Calculated properties

orthorhombic Hf$_{4}$ZrN$_{5}$ [#71], (010)-oriented surface, 9.0 Å slab by optB88-vdW => average DOS within approximately ±0.2 eV of the Fermi level 0.434 states/eV per atom
orthorhombic AuSn$_{4}$ [#68] by PBE+D3 => average DOS within approximately ±0.2 eV of the Fermi level 0.402 states/eV per atom
rhombohedral iron sesquisulfide [#167], (0001)-oriented surface, 4.6 Å slab by GGA-PBEsol (remark: doubtful) => average DOS within approximately ±0.2 eV of the Fermi level 1.198 states/eV per atom
rhombohedral NiPt [#166] by revPBE => average DOS within approximately ±0.2 eV of the Fermi level 1.506 states/eV per atom, Fermi velocity averaged over the Fermi surface 3.209 10⁵ m/s, spin polarization around the Fermi energy -71.90 %, maximum atom-resolved spin moment 0.829 μ_B [experiment: Ni0.5Pt0.5 (alloy, Fm-3m): ordered moment 0.28 μB (for Ni, magnetic diffuse neutron scattering)]
fluorite-type cobalt disilicide [#225], (110)-oriented surface, 5.6 Å slab by rev-vdW-DF2 => average DOS within approximately ±0.2 eV of the Fermi level 0.475 states/eV per atom
trigonal IrPd$_{3}$ [#164] by LDA => average DOS within approximately ±0.2 eV of the Fermi level 1.653 states/eV per atom, Fermi velocity averaged over the Fermi surface 2.528 10⁵ m/s
TiTaS2 [Imm2] by GGA-PBE => average DOS within approximately ±0.2 eV of the Fermi level 0.570 states/eV per atom, Fermi velocity averaged over the Fermi surface 4.084 10⁵ m/s
trigonal PbGe [#156] by GGA-PBEsol => average DOS within approximately ±0.2 eV of the Fermi level 0.414 states/eV per atom
trigonal HfTi$_{2}$N$_{3}$ [#164], (10$\bar{1}$0)-oriented surface, 10.6 Å slab by SCAN (remark: doubtful: the average over energy may be far from the value at the Fermi level itself, and can even change the other way) => average DOS within approximately ±0.2 eV of the Fermi level 0.407 states/eV per atom
monoclinic Nb$_{4}$Ta$_{2}$C$_{3}$ [#12], (100)-oriented surface, 8.1 Å slab by GGA-PBE => average DOS within approximately ±0.2 eV of the Fermi level 0.952 states/eV per atom
orthorhombic palladium monosilicide [#59], (001)-oriented surface, 5.0 Å slab by GGA-PBEsol => average DOS within approximately ±0.2 eV of the Fermi level 0.421 states/eV per atom
L10 NiFe, (110)-oriented surface, 7.0 Å slab by GGA-PBEsol => average DOS within approximately ±0.2 eV of the Fermi level 1.027 states/eV per atom, spin polarization around the Fermi energy -70.88 %, maximum atom-resolved spin moment 2.891 μ_B
Mg3Cd, (111) film, about 8 Å thick, with Hg for the outermost Cd by GGA-PBEsol (remark: doubtful) => average DOS within approximately ±0.2 eV of the Fermi level 0.570 states/eV per atom
orthorhombic WCoSi [#62], (100)-oriented surface, 12.0 Å slab by GGA-PBE => average DOS within approximately ±0.2 eV of the Fermi level 0.846 states/eV per atom
trigonal Pb$_{3}$CSe [#156], 2D sheet, thickness of 2 layers by r²SCAN => average DOS within approximately ±0.2 eV of the Fermi level 0.397 states/eV per atom
tetragonal InLiO [#123], (110)-oriented surface, 4.3 Å slab by GGA-PBE => average DOS within approximately ±0.2 eV of the Fermi level 0.229 states/eV per atom
RhCo [R-3m], (11-20) surface, 6.5 Å film by GGA-PBE => average DOS within approximately ±0.2 eV of the Fermi level 1.392 states/eV per atom, spin polarization around the Fermi energy -26.60 %, maximum atom-resolved spin moment 2.030 μ_B
trigonal AuCuSn$_{2}$ [#164], (10$\bar{1}$0)-oriented surface, 7.3 Å slab by GGA-PBE (remark: doubtful) => average DOS within approximately ±0.2 eV of the Fermi level 0.544 states/eV per atom
rock-salt scandium(III) nitride, (001)-oriented surface, 11.3 Å slab by LDA (VWN) => average DOS within approximately ±0.2 eV of the Fermi level 0.015 states/eV per atom
monoclinic tetratantalum hafnium pentacarbide [#12] by r²SCAN => average DOS within approximately ±0.2 eV of the Fermi level 0.259 states/eV per atom
trigonal CoCuSn$_{2}$ [#164] by GGA-PBEsol => average DOS within approximately ±0.2 eV of the Fermi level 0.639 states/eV per atom, Fermi velocity averaged over the Fermi surface 5.438 10⁵ m/s, VRH shear modulus G 47.71 GPa, aggregate Young's modulus Y (VRH) 125.7 GPa, second-order elastic constant C$_{11}$ 161.2 GPa, second-order elastic constant C$_{12}$ 97.14 GPa
MnP-type PdGe [Pnma], (001) surface, 6.2 Å film by r²SCAN+D3(BJ)-ATM => average DOS within approximately ±0.2 eV of the Fermi level 0.487 states/eV per atom
titanium disilicide, (100)-oriented film, approx. thickness 7 Å, Ta instead of the outermost Ti by GGA-PBEsol => average DOS within approximately ±0.2 eV of the Fermi level 0.627 states/eV per atom
tetragonal Hf$_{2}$CN [#123], (110)-oriented surface, 4.6 Å slab by GGA-PBE => average DOS within approximately ±0.2 eV of the Fermi level 0.286 states/eV per atom